DFT results

With HSE, we obtain for ordered MgS₀.₂₅Se₀.₇₅ (Pmm2) a computed band gap of 3.62 eV. Calculations on LaYRh2In4 (C2/m) with GGA-PBEsol yield a computed band gap of 0.00 eV. As measured, unstrained YSi2 (phase not stated) has a band gap of 0 eV (metallic, no gap). Calculations on YSi₂ (I4₁/amd) (at the lattice parameters of USi₂) with r²SCAN yield a computed band gap of 0.00 eV. Calculations on Bi3Sb2Te2 (C2/m) with GGA-PBEsol yield a mean atomic volume of 33.9 A^3/atom. Calculations on CuZrF₆ (I4/m) with HSE06+D3(BJ) yield a net spin moment of 0.12 Bohr magnetons per atom. With r²SCAN, we obtain for MnRu8Pt2Pd (Amm2) (remark: not the ground state) an E_f of 0.06 eV atom⁻¹. In the lab, HfCl4 (P2/c) shows a volume of 27.35 Å³/atom (diffraction). Calculations on HfCl₄ (P2/c) with rev-vdW-DF2 yield a mean atomic volume of 27.0 A^3/atom. In experiments on unstrained As2S3 (phase not stated), the smallest direct gap is 2.9 eV (single crystal, optical absorption and reflectivity). Calculations on orpiment (As₂S₃) (P2₁/c) (uniaxial strain ε = -3.6% along [001]) with PBEsol+D3(BJ) yield a computed Eg (direct) of 2.048 eV. With HSE, we obtain for HgZnSSe (R3m) a mean atomic volume of 24.5 A^3/atom. Calculations on TiCo₇ (P6̄m2) with AM05 (remark: doubtful: it includes the strain energy of another functional's geometry) yield an E_f of -0.07 eV atom⁻¹. Calculations on Pd₂CdAuZn (Cmcm) with PET-OMat-S (machine-learned potential) yield a mean atomic volume of 16.5 A^3/atom. Calculations on Pt₅CuSi (P4/mmm) with PET-OMat-S (machine-learned potential) yield a C44 of 72.57 GPa, an isotropic Poisson ratio (VRH) of 0.358, an isotropic aggregate VP of 4.258 km s⁻¹, a transverse wave speed cT in a polycrystalline solid of 2.003 km s⁻¹ and an elastic Debye temperature θD of 270.5 K. With OFR2, we obtain for CoPtNi₄ (C2/m) a net spin moment of 0.81 Bohr magnetons per atom. As measured, unstrained NaBeAs (P63/mmc) has a volume of 18.85 Å³/atom (diffraction). With DFT-LDA, we obtain for NaBeAs (P6₃/mmc) ((101̄0) plane strained biaxially by -2%) a mean atomic volume of 17.1 A^3/atom. Calculations on In4SbSe3 (I4/mmm) (-0.5% biaxial strain in the (001) plane) with GGA-PBEsol yield an electronic DOS in a window of about ±0.2 eV centered on the Fermi energy of 0.365 states/eV per atom, an energy relative to the unstrained structure of 0.494 meV/atom and an avg. in-plane stress (+ = tension) of -0.581 GPa. Calculations on Zr₃TaSe₈ (C2/m) with HSE yield a computed band gap of 0.00 eV. Calculations on CsRbOsO4 (I-4) with GGA-PBEsol yield a modulus of rigidity (Hill average) of 3.31 GPa, a Young's modulus E in the Hill approximation of 9.27 GPa, a C11 of 26.59 GPa, a C12 of 12.36 GPa and a C13 of 11.14 GPa. When unstrained BiFeO3 (perovskite, R3c) is measured, the ordered moment is 3.7 μB (for Fe, neutron diffraction). With HSE, we obtain for rhombohedral BiFeO3 (R3c) (+3.6% shear strain between [0001] and [11-20]) a computed Eg (direct) of 3.582 eV, a highest spin magnetic moment among all atomic sites of 4.057 μB, an energy relative to the unstrained structure of 1.447 meV/atom and a shear component of the stress tensor of 0.994 GPa. In experiments on FeB (Pnma), the volume is 8.23 Å³/atom (300 K, diffraction). With GGA-PBEsol, we obtain for beta-FeB (Pnma) a mean atomic volume of 7.7 A^3/atom. Calculations on Cu₃Ag (Pmmn) with HSE yield an E_f of 0.07 eV atom⁻¹. Calculations on CaNiSi₂ (Cmcm) with GGA-PBEsol yield a B0 of 103 GPa. With SCAN, we obtain for Al₄PAsSb₂ (I4̄2m) an electron band mass of 0.32 m0. With GGA-PBEsol, we obtain for CaCu3Si2 (P63/mmc) a computed band gap of 0.00 eV. With HSE, we obtain for Mg3Y2O6 (R3m) an E_f of -3.08 eV atom⁻¹.